DFT results

rev-vdW-DF2 predicts that a two-dimensional crystal of SnBiSbTe₄ (R3m, #160) (layer count 2) (remark: doubtful) has an electron affinity (EA) of 4.61 eV.
DFT-LDA predicts that the (010) face of In₂GaP₂As (Imm2, #44) (12.2 Å thick) has an electron affinity (EA) of 4.25 eV.
PW91 predicts that the (110) surface of zinc-blende SiGe (F-43m) (9.8 Å film, hydrogen-capped) has an electron affinity (EA) of 3.49 eV.
PBE+D3(BJ) predicts that a two-dimensional crystal of TiSSe (P6₃mc, #186) (layer count 2) (remark: doubtful) has an electron affinity (EA) of 5.71 eV.
HSE06@PBE predicts that the (11-20) face of InAlCTe (R3m, #160) (3.9 Å thick) has an electron affinity (EA) of 3.36 eV.
DFT-LDA predicts that a two-dimensional crystal of CdI2-type HfSe₂ (layer count 2) has an electron affinity (EA) of 5.32 eV.
HSE06@PBE predicts that the (0001) face of InGaO₃ (R-3, #148) (9.4 Å thick) has an electron affinity (EA) of 4.18 eV.
revPBE+D3(BJ) gives a sheet of γ-GaSe (R3m) (2 layers) an electron affinity (EA) of 3.78 eV. Experimentally, GaSe (phase not stated) has an electron affinity of 3.35 eV.
PBE+D3(BJ) gives a thin film exposing the (11-20) face of GaAlSbBi (thickness ≈ 9 Å, indices referred to the ordered cell, As substituted for the outermost Bi) an electron affinity (EA) of 4.02 eV.
HSE06@PBE predicts that a two-dimensional crystal of Al₂SeS (P3m1, #156) (layer count 4) (remark: doubtful) has an electron affinity (EA) of 3.86 eV.
GGA-PBEsol gives the (010) face of CsGaSe₃ (P2₁/c, #14) (6.4 Å thick) an electron affinity (EA) of 2.33 eV.
GGA-PBEsol gives a two-dimensional crystal of PtPdSe₂TeS (remark: doubtful) an electron affinity (EA) of 3.98 eV.
rev-vdW-DF2 gives a two-dimensional crystal of SnGeSe₂ (Pmc2₁, #26) (layer count 2) (remark: doubtful) an electron affinity (EA) of 4.16 eV.
PW91 predicts that the (001) face of rock-salt PbSe (12.2 Å thick) has an electron affinity (EA) of 3.54 eV. When PbSe (Fm-3m) is measured, the electron affinity is 4.2 eV.
r²SCAN gives the (010) face of Sc₄AlN₅ (Immm, #71) (6.6 Å thick) an electron affinity (EA) of 2.95 eV.
PBE0@PBE gives the (100) face of monoclinic Ga₂O₃ (17.9 Å thick) an electron affinity (EA) of 4.04 eV. In experiments on it, the electron affinity is 4 eV (single crystal, (100) face, photoemission spectroscopy).
AM05 gives the (010) face of Cd₃SSeTe (Cm, #8) (4.3 Å thick) an electron affinity (EA) of 3.43 eV.
GGA-PBEsol predicts that the (11-20) face of LaYO₃ (P3m1, #156) (5.7 Å thick) has an electron affinity (EA) of 1.36 eV.
HSE gives the (11-20) face of InGa₂SbAs₂ (P3m1, #156) (10.7 Å thick) an electron affinity (EA) of 3.89 eV.
GGA-PBE predicts that the (11-20) face of SnGeSeTe (R3m, #160) (4.2 Å thick) has an electron affinity (EA) of 3.86 eV.
GGA-PBEsol gives a two-dimensional crystal of InGaSeTe (remark: doubtful) an electron affinity (EA) of 4.45 eV.
r²SCAN predicts that a neutral O monovacancy (VO) in a sheet of PbO (36-atom host supercell) has an electron affinity (EA) of 1.85 eV.
DFT-LDA gives the (11-20) face of ScAlN₂ (R-3m, #166) (6.1 Å thick) an electron affinity (EA) of 2.96 eV.
rev-vdW-DF2 gives a sheet of SnPbO2 (P4/nmm) (2 layers) an electron affinity (EA) of 3.73 eV.
r²SCAN+D3(BJ) predicts that a sheet of H2CdO2 (P-3m1) (3 layers) has an electron affinity (EA) of 2.04 eV.
PBE+D4 predicts that a neutral Te monovacancy (VTe) (next to 3 Ga) in a sheet of InGaTe₂ (36-atom host supercell) has an electron affinity (EA) of 4.68 eV.
PW91 gives the (11-20) face of Pb₅SSe₂Te₂ (R3m, #160) (4.4 Å thick) an electron affinity (EA) of 3.22 eV.
DFT-LDA gives a two-dimensional crystal of BiSbTe₃ (Cm, #8) (layer count 2) an electron affinity (EA) of 4.42 eV.
HSE gives the (11-20) surface of In2CTe (R3m) (8.0 Å film) an electron affinity (EA) of 4.11 eV.
GGA-PBE predicts that the (11-20) face of Pb₃CdS₄ (R-3m, #166) (8.3 Å thick) has an electron affinity (EA) of 3.24 eV.
PBE0@PBE gives neutral antisite In on the Ga sublattice (InGa) in a sheet of InGaSe₂ (32-atom host supercell) an electron affinity (EA) of 3.70 eV.
GGA-PBEsol gives a two-dimensional crystal of SnPtS₂Se₂ an electron affinity (EA) of 4.74 eV.